Simulation summary

We ran DFT-LDA on MoPt2-type VNi2 and found that its lattice parameter a is 2.466 Å, its unit cell dimension b is 3.497 Å, its lattice parameter c is 7.424 Å, its density ρ is 8.730 g/cc, its average distance from each atom to its closest neighbor is 2.462 Å and its min. internuclear distance is 2.461 Å. Experimentally, it has a = 2.559, b = 3.549, c = 7.641 Å (diffraction, on the paper's own axes).

When a (0001) slab of MgTiO3 (magnesium metatitanate) (about 9 Å thick) is calculated with DFT (PBE), the lattice parameter a is 5.096 Å, the average distance from each atom to its closest neighbor is 1.862 Å and the separation of the outermost nuclei along the surface normal is 7.963 Å.